Simulation summary

## ZrCuSiAs-type LaZnAsO (space group P4/nmm)
hybrid DFT (HSE06) results
theoretical band-gap energy: 1.31 eV
measured: band gap = 1.5 eV (tetragonal ZrCuSiAs-type, quoted from earlier work)

## magnesium cobalt hydride (space group No. 107)
DFT (r2SCAN) results
energy separation between the two highest valence bands: 2.36 eV

## CeThPt6 (space group P4/mmm)
DFT (r2SCAN) results
electric field gradient (EFG) V_zz at thorium nuclei: 0.67 ×10²¹ V/m²
electric field gradient asymmetry η at the thorium nucleus: 0.00
abs(C_Q) for Th: 50.6 MHz
frequency of the uppermost Th NQR line: 15.2 MHz

## PtRhO4 (space group No. 10)
DFT (r2SCAN) results
net magnetization: 0.17 Bohr magnetons per atom